Computed values

rev-vdW-DF2 predicts that PbMgSe2 in #8 has a hole effective mass (harmonic mean over directions) of 0.175 m0.
PET-MAD-S 1.6 (machine-learned potential) gives AsRuO3 in #160 (biaxial ε∥ = -1.6%, (0001) plane) a total energy per atom referenced to zero strain of 4.077 meV/atom and an avg. in-plane stress (+ = tension) of -3.055 GPa.
HSE06@PBE gives gray selenium (Se) (at p = 1 GPa) a calculated VBM–CBM gap of 0.9 eV. In experiments on Se (trigonal, P3121) at ambient pressure, the band gap is 1.87 eV.
PET-OMat-S (machine-learned potential) gives ZnGeO3 in C2/c (+3.6% uniaxial strain along [001]) a total energy per atom referenced to zero strain of 2.693 meV/atom and a uniaxial stress (tension positive) of 0.451 GPa.
LDA (VWN) predicts that Co3Pd in #166 has a magnetic moment per atom of 1.3 μ_B/atom.
PBE0@PBE gives ordered In0.75Al0.25N in #156 a calculated VBM–CBM gap of 1.8 eV.
LDA predicts that CoNiPI in #156 has a Fermi velocity averaged over the Fermi surface of 2.812 10⁵ m/s.
PBEsol predicts that Sc2In3AlN6 in #25 (at p = 8 GPa) has an electron effective mass of 0.17 m0.
PBEsol gives AuScSe2 in P3m1 (+2.4% biaxial strain in the (11-20) plane) a volume per atom of 25 Å^3/atom.
PBE gives Al5Sb4Bi in #160 a heat of formation of -0.1 eV/atom.
rVV10 gives ZrMo3Te8 in Pm a volume per atom of 27 Å^3/atom.
SevenNet-l3i5 (machine-learned potential) predicts that PbCdF4 in #123 has a heat of formation of -2.3 eV/atom.
LAK predicts that PtPdTe2S2 in #10 (remark: doubtful: so small a gap may close between the k-points) has a calculated VBM–CBM gap of 0.1 eV.
PET-OMAD-S (machine-learned potential) predicts that TaNbCN in #8 has a volume per atom of 11 Å^3/atom.
PBE gives MgScAlO4 in #160 a calculated VBM–CBM gap of 4.2 eV.
GW (G0W0 from PBE) predicts that Ga2AlP3 in P3m1 (-2.4% uniaxial strain along [1-100]) has a calculated min. direct gap of 2.763 eV.
SevenNet-0 (machine-learned potential) predicts that L10 iron platinum (ε_biax = +1% in the (001) plane, all other strains zero) (remark: without LO-TO splitting) has a top zone-centre optical mode of 135 cm⁻¹.
rVV10 gives CrNbS4 in P-6m2 (remark: doubtful) an elastic stiffness c33 of 57.74 GPa, an elastic stiffness c44 of 7.94 GPa and a Poisson's ratio (Voigt–Reuss–Hill average) of 0.290.
LDA gives CaMnO2 in #141 a largest local magnetic moment (spin contribution) of 4.671 μB.
optB88-vdW predicts that YScIn2N4 in Pmm2 (+1.6% uniaxial strain along [100]) has a hole effective mass (harmonic mean over directions) of 0.731 m0, a total energy per atom referenced to zero strain of 2.938 meV/atom and a uniaxial stress (tension positive) of 4.390 GPa.
MACE-MPA-0 (machine-learned potential) gives KMo2S6 in #227 a polycrystalline longitudinal sound velocity of 3.885 km/s, a vt (polycrystal) of 2.159 km/s and an elastic Debye temperature θD of 243.8 K.
PBE0@PBE predicts that a sheet of Mo2SSe3 (+0.75% biaxial strain in its plane) has a calculated min. direct gap of 2.592 eV.
PBEsol predicts that SnSi5C6 in #8 (biaxial ε∥ = -1.2%, (001) plane) has an electron effective mass of 0.37 m0.
PBE gives ScNi6AsP3 in P-6 (on the lattice of ScRh6AsP3) a DOS near EF (about ±0.4 eV) of 0.708 states/eV per atom.
r²SCAN predicts that ordered Zr0.25Ti0.75N in #139 has a calculated VBM–CBM gap of 0.0 eV.
B3LYP predicts that Ca2ZrSnO6 in #225 has a calculated VBM–CBM gap of 5.8 eV.
r²SCAN predicts that 10H-zinc monosulfide in #186 (biaxial ε∥ = -1.6%, (0001) plane) has a volume per atom of 19 Å^3/atom. As measured, unstrained ZnS (10-layer polytype, P63mc) has a volume of 19.76 Å³/atom (diffraction).
PBEsol gives zinc monoxide in #136 a calculated min. direct gap of 0.703 eV. Experimentally, ZnO (P63mc) has a band gap of 3.2 eV (300 K).
PBE predicts that ordered Ga0.6Al0.4As in #119 has a volume per atom of 24 Å^3/atom.
WC gives GaAlO3 in #161 a hole effective mass (harmonic mean over directions) of 1.504 m0.
PBEsol gives α-GeTe in R3m (-0.75% biaxial strain in the (0001) plane) (remark: without LO-TO splitting) a top zone-centre optical mode of 127 cm⁻¹. Experiment gives unstrained GeTe (rhombohedral, R3m) a highest zone-centre phonon of 122 cm⁻¹ (A1 mode, Raman).
HSEsol gives cubic barium zirconium oxide in #221 (+0.8% uniaxial strain parallel to [111]) a calculated min. direct gap of 4.882 eV. When unstrained BaZrO3 (cubic perovskite, Pm-3m) is measured, the smallest direct gap is 4.86 eV (UV-visible transmittance).